DFT results

WMoSi2C4 (P3m1), P3m1 site ordering, fraction of unlike pairs = 10% by r²SCAN (remark: doubtful: it includes the strain energy of another functional's geometry) → formation energy 0.15 eV per atom
Ta4VC5 (C2/m) by MACE-MPA-0 (machine-learned potential) → formation energy -0.60 eV per atom
PtCuAl4 (P4/mmm) by PET-MAD-S 1.6 (machine-learned potential) → formation energy -0.39 eV per atom
copper germanium selenide (Cu2GeSe3) (Cm) by LDA (remark: doubtful: it includes the strain energy of another functional's geometry) → formation energy -0.17 eV per atom; vs experimental value: Cu2GeSe3 (Cc): formation enthalpy = -170 kJ/mol, or -0.3 eV per atom (at 298 K, by electromotive force measurements)